Calculated properties

According to MACE-MPA-0 (machine-learned potential), Ba4Pd in Fdd2 (remark: without LO-TO splitting) has a highest zone-center phonon frequency of 101 cm-1.
At the DFT-PBEsol level, NiCuO6 in R-3, No. 148 shows a volume of 8.6 Å³/atom.
At the CHGNet 0.3.0 (machine-learned potential) level, Yb3InC in Pm-3m, No. 221 (uniaxial strain ε = -1% along [111]) shows an energy relative to the unstrained cell of 0.341 meV/atom and a uniaxial stress, positive in tension of -0.417 GPa.
At the DFT (LDA) level, Sr2VO4 in I4/mmm, No. 139 (in the Sr2SiO4 lattice) shows a net magnetic moment of 0.11 μB/atom.
At the DFT-r2SCAN level, Ti3Si4C7 in R3m, No. 160 (pressurized to 1.5 GPa) shows a lattice constant a of 3.157 Å, a lattice constant c of 55.53 Å, a density of 3.533 g/cm³, a mean distance to the nearest neighbour of 1.923 Å, a shortest distance from Si to its first shell of neighbours of 1.878 Å and a longest distance from Si to its first shell of neighbours of 1.922 Å.
At the MACE-MPA-0 (machine-learned potential) level, Sn3CGe2 in P-4m2 shows a lowest optical phonon at the zone centre (negative if imaginary) of 39.47 cm⁻¹.
At the rVV10 level, InSbSe3 in P3m1, No. 156 shows a theoretical smallest direct gap of 0.538 eV. In experiments on InSbSe3 (Pnma), the band gap is 0.92 eV (optical measurement).
According to DFT-PBEsol, ScInO3 in Pmn21, No. 31 (in the YScO3 lattice) (remark: doubtful) has a hole mass (harmonic mean over directions) of 2.164 m_e.
At the DFT-HSE06 level, Ta4SnC2As in P-6m2, No. 187 (+2.4% biaxial strain parallel to (0001)) shows a theoretical band gap of 0.00 eV.
According to r²SCAN0, GeSiO4 in Fdd2 (+1.5% uniaxial strain along [001]) has a theoretical band gap of 7.53 eV.
At the DFT-PBEsol level, SrCa3Ge4O12 in Pm, No. 6 shows a volume of 10.6 Å³/atom.
At the DFT-PBEsol level, Nb2V3Mo in R-3m, No. 166 (-3% biaxial (0001) strain at constant perpendicular cell length) shows an energy relative to the unstrained cell of 41.67 meV/atom and a mean in-plane stress, positive in tension of -15.55 GPa.
At the r²SCAN+D3(BJ) level, 6R-TaSe2 in R3m (-1% biaxial strain in the (0001) plane) shows a volume of 21.5 Å³/atom. In experiments on unstrained TaSe2 (P63/mmc), the volume is 21.58 Å³/atom (diffraction).
According to DFT-HSE06, Ba2BO3Br in P321, No. 150 has a formation energy of -2.78 eV/atom.
According to revTPSS, Si5C in P2/m, No. 10 (-1.5% biaxial strain parallel to (001)) has a density of states within about 0.4 eV of the Fermi level of 0.120 states/eV per atom.
At the DFT-PBEsol level, MgSnCSe in Aem2 shows an energy relative to the I212121 order of 47.63 meV/atom.